B1 zinc monoxide(001) surface, 6.4 Å thick film by DFT-PBEsol => mean distance to the closest neighbouring atom 2.117 angstrom, height difference between the highest and lowest nuclei in the film 4.295 angstrom, smallest interatomic separation 2.101 angstrom
zircon-type YAsO4 [I41/amd], neutral Y interstitial, 36-atom cell by DFT-HSE06 (remark: doubtful) => calculated widest band gap in the vicinity of the Fermi level 1.095 eV
ordered Sn0.125Ge0.125Si0.75 [P-42m] by DFT-HSE06 => calculated widest band gap in the vicinity of the Fermi level 0.669 eV, calculated electronic gap between occupied and empty levels 0.669 eV
Zr3CN2(10-10) surface [P-3m1], 8.5 Å thick film by PET-MAD-S 1.6 (machine-learned potential) => γ_surf 2.89 J/m²
Bi2Te2S [R3m], atomically thin sheet, 3 monolayers by DFT (LDA) => cleavage energy E_cl 0.47 J/m²
Li6SbBi [R-3m], neutral Bi(Sb) defect, -0.5% biaxial strain in the (0001) plane (cubic {111}), 32-atom supercell, referenced to the pure elements by DFT-r2SCAN (remark: doubtful: it includes the strain energy of another functional's geometry) => formation energy 0.46 eV
3R-niobium(IV) sulfide, Cl(S) defect (site 1 of 2), 12.5% Cl doping by PBE+D3(BJ) => density of states N(E) averaged over approximately E_F ± 0.4 eV 0.513 states/eV per atom
carbon (C), Si(C) defect in a sheet, 5.56% Si doping by LAK (remark: doubtful) => electron affinity 4.02 eV
Pt4SSe6Te [P3m1], Bi substituting for Se (site 3 of 6), 1 in 24 by optB88-vdW => density of states N(E) averaged over approximately E_F ± 0.4 eV 0.281 states/eV per atom
Y2In(10-10) surface [P6_3/mmc], 4.6 Å thick film by DFT-PBEsol => mean distance to the closest neighbouring atom 3.093 angstrom, height difference between the highest and lowest nuclei in the film 3.398 angstrom, smallest interatomic separation 2.977 angstrom
Al4SbAs2P [P-42m] by DFT-r2SCAN => formation enthalpy -0.52 eV atom⁻¹
orthorhombic lithium gallium disulfide by DFT-r2SCAN => calculated minimum direct band gap 3.547 eV [expt.: band gap 4.15 eV (orthorhombic Pna21, single crystal, optical absorption)]
Cu2CdTiS4 [I-42m], neutral Ti vacancy, 32-atom cell, from the pure elements by DFT-r2SCAN (remark: doubtful: it includes the strain energy of another functional's geometry) => formation energy 6.69 eV
Cs2TiPCl [P-6m2] by WC => density of states N(E) averaged over approximately E_F ± 0.2 eV 0.546 states/eV per atom, degree of spin polarisation around E_F 82.86 %, largest local spin magnetic moment μ_spin 1.118 μ_B
B20 rhodium monogermanide(001) surface [P2_13], 4.9 Å thick film by DFT-PBE (remark: doubtful) => density of states N(E) averaged over approximately E_F ± 0.2 eV 0.378 states/eV per atom
ferroelectric lithium metaniobate(11-20) surface, 7.8 Å thick film by SevenNet-l3i5 (machine-learned potential) => γ_surf 0.96 J/m²
calcite-type scandium orthoborate, N(O) defect, 16.7% N doping by DFT-r2SCAN => total spin moment per cell 1 μ_B
PtNiGe2(010) surface [P2_1/m], 5.4 Å thick film by PET-OMat-S (machine-learned potential) => γ_surf 1.15 J/m²
stannite-type CuZn2InSe4, neutral V(Zn) defect, supercell size: 32 atoms, reference: pure elements by PET-OMat-S (machine-learned potential) => formation energy 2.20 eV
A15 Nb3Ga [Pm-3n], neutral H interstitial, 32-atom cell, Nb-rich by PET-MAD-S 1.6 (machine-learned potential) => formation energy -0.34 eV
zirconium(III) chloride (ZrCl3) [P6_3/mcm], neutral V(Cl) defect, supercell of 24 atoms, under zirconium-rich conditions by PBE+D3(BJ) => formation energy 1.85 eV
gold (Au) [Fm-3m] by r²SCAN+D3(BJ) => density of states N(E) averaged over approximately E_F ± 0.4 eV 0.293 states/eV per atom
ordered W0.5Mo0.5Si2, slab cut parallel to the (010) plane, ~8 Å thick ({001} of the parent tetragonal lattice), outermost Si replaced by Ge by DFT-PBEsol (remark: doubtful) => density of states N(E) averaged over approximately E_F ± 0.2 eV 0.553 states/eV per atom
ordered Ga0.5Al0.5N(11-20) surface [P3m1], 6.3 Å thick film by PBEsol+D3(BJ) => ionization energy 5.91 eV
Na2ThF6 [P-62m] by DFT-r2SCAN => unit-cell edge length a 5.947 angstrom, c-axis lattice parameter 3.822 angstrom
In3GaSbP3 [R3m], Cd(Ga) defect, substituted fraction x = 1/4 by r²SCAN+SOC (remark: doubtful: it includes the strain energy of another functional's geometry) => substitutional energy 0.81 eV
GeSi2N4 [Cc], neutral V(N) defect (site 3 of 4), supercell size: 28 atoms, reference: pure elements by DFT-PBEsol (remark: doubtful) => formation energy 5.09 eV
TaMoN2(11-20) surface [P6_3/mmc], 5.8 Å thick film by DFT-PBE => work function φ 3.88 eV
cubic indium monophosphide(110) surface [F-43m], 12.4 Å thick film by PBE+D3 => electron affinity 3.88 eV [expt.: electron affinity 4.4 eV ((110) face, derived from the photoelectric threshold)]
perovskite KMgF3 [Pm-3m], neutral Mg vacancy, 40-atom cell by mBJ => calculated widest band gap in the vicinity of the Fermi level 10.49 eV, calculated electronic gap between occupied and empty levels 0.000 eV
HfSi2N4 [I-42d] by GFN1-xTB (tight binding) (remark: doubtful: it relaxed to a cell whose proportions differ from the given one's by over 8%) => mean atomic volume 11.6 A^3/atom
CoPt2CuAl8 [Cmmm] by SCAN (remark: doubtful: it includes the strain energy of another functional's geometry) => formation enthalpy -0.57 eV atom⁻¹